Computed values

crystal  symmetry  system  functional  remark  cell volume per atom [A^3/atom]  measured
sodium scandium manganese arsenide (NaScMn4As4)  C2/m, No. 12  +2% biaxial strain in the (010) plane  PBEsol  -  16  -
In2AsSb  P-4m2, No. 115  -  PET-OMat-S (machine-learned potential)  -  33  -
W2ZrTiN4  Pmm2  -  PBEsol  -  10  -
α-quartz SiO2  P3221  +0.5% biaxial strain in the (0001) plane  PET-OMat-S (machine-learned potential)  -  13  unstrained SiO2 (P3221): volume 12.56 Å³/atom (diffraction)
calcium manganese oxide (Ca3MnO4)  C2/m, No. 12  -0.5% biaxial strain in the (010) plane  PBEsol  -  13  -
silver manganese tin sulfide (Ag2MnSnS4)  I-42m, No. 121  -  SevenNet-0 (machine-learned potential)  -  24  -
zirconium titanium molybdenum nitride (ZrTi2MoN4)  R3m, No. 160  +2.4% biaxial strain in the (10-10) plane  PET-MAD-S 1.6 (machine-learned potential)  -  11  -
tungsten molybdenum oxide (WMoO6)  P2_1/m, No. 11  at 4 GPa  LDA  -  13  -
Mo3ReS5Se3  P3m1, No. 156  +1.2% uniaxial strain along [11-20]  GFN1-xTB (tight binding)  doubtful: it relaxed to a cell whose proportions differ from the given one's by over 8%  19  -
AlBNAs  R3m, No. 160  -2.25% biaxial strain in the (0001) plane  CHGNet 0.3.0 (machine-learned potential)  -  13  -
vacancy-ordered double perovskite Cs2WCl6  -  -  LDA  -  26  volume 29.87 Å³/atom (293 K, diffraction)
Co3Cu  P-6m2  -  EAM (force field)  -  11  -
Ge2SnN4  Pm, No. 6  -  r2SCAN  -  14  -
Co4HfZrSi4  Cmmm  -1.5% uniaxial strain along [010]  PBE  -  13  -
Er-Mn-Sn compound ErMn6Sn6  P6/mmm, No. 191  -  PBE  -  18  -
barium nickel molybdenum selenide (Ba2NiMoSe6)  Fm-3m, No. 225  at 6 GPa  PBEsol  -  22  -
AsSb3Se3Te3  Cm, No. 8  -  PBE+D3(BJ)  -  28  -
HfZrS2Se2  P3m1, No. 156  +2.4% biaxial strain in the (0001) plane  PET-MAD-S 1.6+D3(BJ) (machine-learned potential)  -  25  -
TaNbCN  Pmm2, No. 25  +2.4% biaxial strain in the (010) plane  PBEsol  -  11  -
iridium silicide (IrSi)  P2_13, No. 198  -  PBE  -  14  IrSi (Pnma): volume 13.99 Å³/atom (diffraction)
As2S2Te  I4_1md, No. 109  -  r²SCAN+D3(BJ)  -  28  -
Pd  Fm-3m, No. 225  -  vdW-DF2  -  17  volume 14.71 Å³/atom (diffraction)
HfTi  C2  -  MACE-MPA-0 (machine-learned potential)  -  20  -
FePtPd2  Fm-3m  at 8 GPa  r2SCAN  -  14  -